First-principles data

GeCSe₄ in Cc, no. 9, +2.25% shear strain between [100] and [010]; PW91; calculated energy band gap 1.2 eV
AlIn₃As₄ in P4̄3m, no. 215; RPBE; calculated energy band gap 0.2 eV
β-MgH₂ in Pa3̄, no. 205; HSE06; calculated energy band gap 3.6 eV
Sn₄S₇Te in P3m1, no. 156, +3% biaxial strain in the (0001) plane; vdW-DF-C09; calculated energy band gap 0.0 eV
RuGeS₄ in Cmmm, no. 65, at 2.5 GPa; r2SCAN+rVV10; calculated energy band gap 0.0 eV
NaBiS₂ in R3̄m, no. 166; revPBE; calculated energy band gap 1.5 eV [observed: NaBiS2 (alloy, Fm-3m): band gap = 1.4 eV (nanostructure, optical absorption)]
Sc₂InGaO₆ in P3̄m1, no. 164; r2SCAN; calculated energy band gap 2.7 eV
ZrNiAl-type YPdAl; LDA; calculated energy band gap 0.0 eV